DFT results

Task: estimate the PET-OMat-S (machine-learned potential) result for Cd3MnSe4 (R3m) (remark: not the ground state; without LO-TO splitting).
Answer: highest zone-center phonon frequency 215 cm⁻¹

Task: estimate the DFT (PBEsol) result for rammelsbergite (NiAs2) (remark: doubtful: two programs disagree under PBEsol).
Answer: resistivity times mean free path, ρλ (mean over directions) 14.05 10⁻¹⁶ Ω m²

Q: What does hybrid DFT (HSE06) give for Sc3GeSe2 (Immm) (-3% uniaxial deformation along [100]) (remark: without LO-TO splitting)?
A: The highest zone-center phonon frequency is 275 cm⁻¹.

Q: What does DFT (r2SCAN) give for CsAuCdSe2 (Cmme) ((001) in-plane biaxial strain of +0.75%)?
A: The calculated band gap is 2.23 eV.

Task: estimate the DFT (LDA) result for SrAg2PbCl6 (R-3) (remark: without LO-TO splitting).
Answer: highest zone-center phonon frequency 249 cm⁻¹

Q: What does N12 give for CsAgCdO2 (C2/m) (remark: doubtful: it includes the strain energy of another functional's geometry)?
A: The formation energy is -0.65 eV per atom.

Q: What does PET-OMat-S (machine-learned potential) give for Mg2Cd4SeTe5 (P3m1)?
A: The bulk modulus is 36 GPa.

Task: estimate the r²SCANh result for Ca4Zr3PbO12 (Im-3m).
Answer: calculated band gap 4.36 eV

Q: What does optB88-vdW give for SnHfSiGeO7 (P1) (remark: doubtful: it includes the strain energy of another functional's geometry)?
A: The formation energy is -2.61 eV per atom.

Task: estimate the PET-MAD-S 1.6 (machine-learned potential) result for chalcopyrite CuInS2 ((100) in-plane biaxial strain of -1%).
Answer: lowest optical phonon at the zone centre (negative if imaginary) 62.45 cm⁻¹

Task: estimate the SevenNet-0 (machine-learned potential) result for CsKSb2SSe3 (P1) ((001) in-plane biaxial strain of -1.5%).
Answer: volume 38.4 Å³ per atom

Task: estimate the DFT (LDA) result for In2B2P3As (P-4m2).
Answer: lowest optical phonon at the zone centre (negative if imaginary) 27.22 cm⁻¹

Task: estimate the MVS result for TlSnCl3 (R-3).
Answer: calculated band gap 3.59 eV

Q: What does PET-MAD-S 1.6 (machine-learned potential) give for Cd2Cu4S3Se3 (P3m1)?
A: The formation energy is -0.33 eV per atom.

Task: estimate the DFT (PBEsol) result for Hg4S3Se (I4/mmm).
Answer: elastic constant C33 112.2 GPa, elastic constant C44 23.26 GPa, Poisson's ratio (Hill average) 0.374, longitudinal speed of sound in a polycrystal 3.337 km/s, transverse speed of sound in a polycrystal 1.497 km/s and elastic Debye temperature 182.4 K

Q: What does hybrid DFT (HSE06) give for Mo2GaC (C2/m)?
A: The lowest optical phonon at the zone centre (negative if imaginary) is 57.34 cm⁻¹.

Task: estimate the DFT (PBEsol) result for Li2NaInCl6 (R3).
Answer: bulk modulus 27 GPa

Task: estimate the PBEsol+SOC result for Ba4Po3S (Pm-3m).
Answer: volume 41.6 Å³ per atom

Task: estimate the DFT (PBEsol) result for AgTl4AlSe8 (P-42m).
Answer: elastic constant C44 16.43 GPa, Poisson's ratio (Hill average) 0.298, longitudinal speed of sound in a polycrystal 2.548 km/s, transverse speed of sound in a polycrystal 1.368 km/s and elastic Debye temperature 149.4 K

Task: estimate the r²SCAN+D3(BJ)-ATM result for pyrochlore Cd2Sb2O7.
Answer: lowest optical phonon at the zone centre (negative if imaginary) 80.62 cm⁻¹, mean electronic relative permittivity 4.204, long-wavelength refractive index (mean over directions) 2.050 and birefringence (extraordinary less ordinary index) 0.000

Q: What does vdW-DF-C09 give for SrPtGa (P-6m2) (remark: without LO-TO splitting)?
A: The highest zone-center phonon frequency is 193 cm⁻¹.

Q: What does DFT (r2SCAN) give for AuGeAs (P3m1)?
A: The density is 9.955 g/cm³, the mean distance to the nearest neighbour is 2.636 Å, the lattice constant a is 3.750 Å, the lattice constant c is 4.718 Å and the mean distance from the Ge site to its 6 nearest neighbours is 2.649 Å.

Task: estimate the PET-OMat-S+D3(BJ) (machine-learned potential) result for MgB2S4 (I4/m).
Answer: bulk modulus 47 GPa

Q: What does hybrid DFT (HSE06) give for MgY3C (Pm-3m) (+3% uniaxial deformation along [110])?
A: The lowest optical phonon at the zone centre (negative if imaginary) is 73.43 cm⁻¹.

Task: estimate the AM05 result for W2Mo (Cmmm).
Answer: density of states within about 0.2 eV of the Fermi level 0.497 states/eV per atom

Q: What does rMS-RPBEl give for CuAl2Se4 (I-42m)?
A: The formation energy is -0.57 eV per atom.

Task: estimate the HISS result for Ta3Mg (P4/mmm) (same cell size and shape as Ta3In).
Answer: calculated band gap 0.00 eV

Task: estimate the GW (G0W0 from HSE06) result for chalcopyrite AgAlSe2 (I-42d).
Answer: calculated smallest direct gap 2.759 eV
In the lab, it shows a band gap of 2.55 eV (chalcopyrite).

Task: estimate the DFT (r2SCAN) result for In3GaNSb3 (Pm).
Answer: lowest optical phonon at the zone centre (negative if imaginary) 27.39 cm⁻¹

Task: estimate the hybrid DFT (HSE06) result for Ni3Sn (P63/mmc).
Answer: volume 12.5 Å³ per atom
When it is measured, the volume is 12.89 Å³/atom (diffraction).

Task: estimate the DFT (PBEsol) result for In4Al3GaO12 (P-1).
Answer: elastic Debye temperature 600.5 K

Q: What does DFT (LDA) give for RbScS2O8 (P-3m1) (remark: doubtful)?
A: The hole mass (harmonic mean over directions) is 3.103 m_e.